Calculated properties

BiTaS2Se2 (space group Cm) was studied in PBE+D3(BJ), where its electronic density of states near the Fermi level (within about 0.2 eV) equals 0.267 states/eV per atom.
Within DFT-LDA, rhombohedral Hg5SSe4(11-20) (space group R3m, rhombohedral) (8.6 Å film) is found to have an ionization potential of 5.50 eV.
Within DFT (PBEsol), In substituting for Si (site 5 of 5) in Ge3Si5 (space group P1) (1 in 20) is found to have an a-axis length of 3.944 Å, a cell parameter along the b axis of 6.433 Å, a lattice parameter c of 7.385 Å, a ⟨dNN⟩ (dopant site, 4-fold coordination) of 2.537 Å and a change in average atomic volume of 1.744 %.
Within DFT (PBEsol), the point defect Fe_Ni (9-fold site) in hexagonal Al5Ni2 (space group P6_3/mmc, hexagonal) (1 in 8) is found to have an electronic density of states near the Fermi level (within about 0.4 eV) of 0.352 states/eV per atom.
Within BLYP, the point defect V_Ta⁰ in tetragonal Ru6NbTa (space group P4/mmm, tetragonal) (32-atom cell) is found to have an electronic density of states near the Fermi level (within about 0.4 eV) of 1.160 states/eV per atom.
The point defect Se_Cl in tetragonal YAgCs2Cl6 (space group I4/mmm, tetragonal) (1 in 18) was studied in DFT (PBEsol), where its substitution energy equals 2.87 eV.
Within r²SCAN+SOC, ThPt2 (space group Fd-3m) is found to have an electronic density of states near the Fermi level (within about 0.4 eV) of 0.660 states/eV per atom.
Within PBE+D3(BJ), tetragonal CsSeO4 (space group I4_1/amd, tetragonal) is found to have an electronic density of states near the Fermi level (within about 0.4 eV) of 0.804 states/eV per atom.
A two-dimensional structure of CoCr3S4Br4 was studied in DFT (PBEsol), where its magnetization M equals 0.75 μB per atom.
orthorhombic SrI2 (space group Pnma, orthorhombic) was studied in PBE0@PBE, where its computed minimum vertical band gap equals 5.485 eV.
Within DFT-LDA, the point defect Al_Se⁰ in hexagonal Al2SeS (space group P-6m2, hexagonal) (32-atom cell, from the pure elements) is found to have a defect formation enthalpy ΔHf of 4.02 eV.
orthorhombic ZnMg (space group Pmma, orthorhombic) was studied in DFT (PBE) (remark: doubtful: the cell and its end members may not have kept one structure), where its ΔE_mix vs. P63/mmc Mg and P63/mmc Zn equals -84.14 meV per atom.
Within r²SCAN+rVV10, a neutral H interstitial in Mo4SSe7 (space group P3m1) (36-atom cell, from the pure elements) is found to have a defect formation enthalpy ΔHf of 1.23 eV.
Within PBE+D3(BJ), the point defect P_S (site 3 of 4) in trigonal SnHfS4 (space group P3m1, trigonal) (25% P) is found to have an a-axis length of 3.568 Å, a lattice parameter c of 11.90 Å, a ⟨dNN⟩ (dopant site, 3-fold coordination) of 2.688 Å and a change in average atomic volume of -1.656 %.
orthorhombic CoMgF4 (space group Cmmm, orthorhombic) was studied in DFT (PBEsol), where its volume per atom equals 11.3 A^3/atom.
orthorhombic In2Al2AsSb3 (space group Cmm2, orthorhombic) was studied in r2SCAN meta-GGA, where its computed band gap equals 0.59 eV.
Within DFT (PBEsol), the point defect Sn_Ga (site 3 of 3) in orthorhombic Ga3InN4 (space group Pmn2_1, orthorhombic) (8.33% Sn) is found to have a computed maximum gap around the Fermi energy of 0.662 eV and a computed ε(lowest unoccupied) − ε(highest occupied) of 0.000 eV. Experiment gives Ga3InN4 (alloy, P63mc) a band gap of 2.55 eV (film, 105 nm, 295 K, optical transmission).
Within DFT (PBEsol), the point defect Cr_Sn in tetragonal SnRuBa2O6 (space group P4/mmm, tetragonal) (1 in 4) (remark: doubtful) is found to have a net spin magnetization integrated over the cell of 3.717 μB.
rhombohedral Al2CTe(11-20) (space group R3m, rhombohedral) (5.4 Å film) was studied in WC (remark: doubtful: it includes the strain energy of another functional's geometry), where its γ_surf equals 0.86 J/m².
Within PBE+D3(BJ), the point defect V_Cd⁰ (site 4 of 5) in trigonal HgCd5S6 (space group P3m1, trigonal) (36-atom cell) (remark: doubtful) is found to have a net spin magnetization integrated over the cell of 0.000 μB.
Within DFT (PBEsol), the (110) face of diamond (C) (5.1 Å film, hydrogen-capped) is found to have an EA of 1.11 eV.
The point defect V_Sn⁰ in cubic SnLiSc (space group F-43m, cubic) (24-atom cell, from the pure elements) was studied in PET-MAD-S 1.6 (machine-learned potential), where its defect formation enthalpy ΔHf equals 3.42 eV.
Si3GeC4 (space group P-43m) was studied in DFT (PBEsol), where its computed maximum gap around the Fermi energy equals 1.515 eV and its computed ε(lowest unoccupied) − ε(highest occupied) equals 1.515 eV.
InGaAl2O6 (space group P1) was studied in mBJ, where its computed band gap equals 4.06 eV.